CrAg5 [Cmmm]; MS-PBEl; DOS near EF (about ±0.2 eV): 0.305 states/eV per atom; spin polarisation of the electronic states near the Fermi level: -10.00 %; maximum atom-resolved spin moment: 3.947 μ_B
MgTaRuAu [F-43m], at the lattice parameters of MgTaRuIr; HSE03; computed E_gap: 0.0 eV
Re3Se2Te4 [P3m1]; MS0; computed E_gap: 0.0 eV
RuIr3 [Pm-3m]; HSE06; DOS near EF (about ±0.2 eV): 0.623 states/eV per atom
Cd2GeO4 [I-42d]; MACE-MPA-0 (machine-learned potential); single-crystal elastic constant C44: 31.40 GPa; isotropic Poisson ratio (VRH): 0.419; speed of sound (longitudinal, polycrystalline): 4.056 km/s; transverse acoustic velocity vT in polycrystalline form: 1.512 km/s; θD from elastic constants: 206.9 K
C6H10Cl4N4Pt [P-1], at 3 GPa; HSE06+D3; computed E_gap: 3.9 eV
C8H26Al2N4 [P-1], under an applied pressure of 3 GPa; HSE06+D3(BJ); electron effective mass: 1.20 m₀
Sr2AuAsO6 [C2/m], -1.5% biaxial strain in the (010) plane; r2SCAN; harmonic mean of the directional hole effective masses: 2.708 m₀; energy difference ΔE with respect to the unstrained lattice: 4.478 meV per atom; average in-plane stress (σxx + σyy)/2 (tensile > 0): -3.389 GPa
CsBiSSe [R3m], biaxially strained by -0.8% in the (0001) plane; r2SCAN+SOC; cell volume per atom: 32 Å3/atom
Pt5Cu2Ni [R-3m]; MACE-MPA-0 (machine-learned potential); cell volume per atom: 14 Å3/atom
SbSeI [Pnma], biaxially strained by +0.75% in the (001) plane; rev-vdW-DF2; cell volume per atom: 32 Å3/atom; vs experiment: unstrained SbSeI (Pnma): volume 31.15 Å³/atom (diffraction)
ZrPd2Cu [I4/mmm], biaxially strained by -3% in the (110) plane; MS1; DOS near EF (about ±0.2 eV): 0.375 states/eV per atom; average vF: 5.293 10⁵ m/s
Co2Pt2PdNi [P4mm], biaxially strained by +1.5% in the (001) plane; PBEsol+SOC; net magnetic moment μ: 0.9 μB/atom
PbSn2ZnS4 [Pmm2]; LDA; cell volume per atom: 22 Å3/atom
TiS2 [R-3m], under an applied pressure of 3 GPa; r2SCAN+D3(BJ); DOS near EF (about ±0.2 eV): 0.095 states/eV per atom
KHBr2 [I4/mcm]; HSE06; electron effective mass: 0.35 m₀
Au2CuSn4 [R-3m]; BEEF-vdW; cell volume per atom: 24 Å3/atom
Mg5PdIn2 [I4/mmm], +1% equibiaxial strain in (001), other strain components zero; PBEsol; energy difference ΔE with respect to the unstrained lattice: 1.563 meV per atom; average in-plane stress (σxx + σyy)/2 (tensile > 0): 1.278 GPa
BaAuZn2Ga [I4mm]; PBEsol (remark: without LO-TO splitting); highest phonon wavenumber at q = 0 (without LO–TO splitting): 181 cm^-1
Ti6Fe5Al [Immm], at 12 GPa; MACE-MPA-0 (machine-learned potential); cell volume per atom: 13 Å3/atom
ordered Sn0.2Ge0.8Se [Immm], uniaxial strain ε = +1% along [001]; r2SCAN; cell volume per atom: 23 Å3/atom
C6H7NO3 [P21/m], under an applied pressure of 6 GPa; r2SCAN+rVV10; cell volume per atom: 7 Å3/atom; vs experiment: C6H7NO3 (P21/m) at ambient pressure: volume 9.54 Å³/atom (200 K, diffraction)
A15 Nb3In, biaxially strained by -1% in the (001) plane; HSE06; computed E_gap: 0.0 eV; vs experiment: unstrained Nb3In (Pm-3n): band gap 0 eV (a metal, no gap)
CTe2 [Pbcn], under an applied pressure of 1.5 GPa; DSH; computed E_gap: 0.8 eV